First-principles data

With r2SCAN+rVV10, we obtain for MnAl3 (space group I4/mmm) a cell volume per atom of 14.3 Å^3/atom.
With DFT-HSE06, we obtain for La3Au3Sb4 (space group I-43d) a cell volume per atom of 26.3 Å^3/atom.
With DFT-r2SCAN, we obtain for VCoGe (space group F-43m) a cell volume per atom of 13.6 Å^3/atom.
With DFT-r2SCAN, we obtain for orthorhombic pentamagnesium digallide (space group Ibam) a cell volume per atom of 20.1 Å^3/atom. Experiment gives Mg5Ga2 (Ibam) a volume of 20.68 Å³/atom (diffraction).
Calculations on orthorhombic Ir1 Mn1 Y1 (space group Imma) with DFT-r2SCAN yield a cell volume per atom of 17.9 Å^3/atom.
With DFT-r2SCAN, we obtain for tetragonal O5 Ti4 (space group P4/n) a cell volume per atom of 10.0 Å^3/atom.
Calculations on HfH2S (space group R3m) with r2SCAN+rVV10 yield a cell volume per atom of 10.8 Å^3/atom.
Calculations on tetragonal Li2 Si1 Te4 Zn1 (space group I-42m) with DFT-r2SCAN yield a cell volume per atom of 28.9 Å^3/atom.
With DFT-r2SCAN, we obtain for tetragonal Hf2 O6 Ti1 (space group P42/mnm) a cell volume per atom of 11.8 Å^3/atom.
Calculations on GeSbTe3 (space group R3m) with vdW-DF-cx yield a cell volume per atom of 29.1 Å^3/atom.
Calculations on trigonal Cr1 Os1 V4 (space group P3m1) with DFT-r2SCAN yield a cell volume per atom of 12.9 Å^3/atom.
Calculations on trigonal Bi1 Cr1 O6 Te1 (space group P-31c) with DFT-r2SCAN yield a cell volume per atom of 12.8 Å^3/atom.
With DFT-r2SCAN, we obtain for TaBeB (space group P-6m2) a cell volume per atom of 9.9 Å^3/atom.
With r2SCAN+rVV10, we obtain for tetragonal Al2 Ge1 S1 (space group I-42d) a cell volume per atom of 21.7 Å^3/atom.
Calculations on B2 cobalt aluminide with optB88-vdW yield a cell volume per atom of 11.5 Å^3/atom.
With HSEsol, we obtain for tetragonal Cs1 Mg4 P3 (space group P4/mmm) a cell volume per atom of 24.6 Å^3/atom.
With DFT-r2SCAN, we obtain for orthorhombic Ca2 In2 S5 (space group Pnma) a cell volume per atom of 22.8 Å^3/atom.
Calculations on monoclinic Ac2 Ge4 Sr3 (space group P21/c) with DFT-r2SCAN yield a cell volume per atom of 31.1 Å^3/atom.
With DFT-r2SCAN, we obtain for Hf2Ta2Rh (space group I4/mmm) a cell volume per atom of 18.3 Å^3/atom.
Calculations on cubic Ba1 In1 O3 (space group Pm-3m) with DFT-r2SCAN yield a cell volume per atom of 15.1 Å^3/atom.
Calculations on rhombohedral Ca1 Pb1 Te2 (space group R-3m) with DFT-r2SCAN yield a cell volume per atom of 34.0 Å^3/atom.
Calculations on TiMnSb (space group P4/nmm) with DFT-r2SCAN yield a cell volume per atom of 18.5 Å^3/atom.
Calculations on monoclinic Co3 Pt1 Te8 (space group C2/m) with r2SCAN+rVV10 yield a cell volume per atom of 23.2 Å^3/atom.
Calculations on Sn3Te4 (space group Pm-3m) with DFT-r2SCAN yield a cell volume per atom of 33.2 Å^3/atom.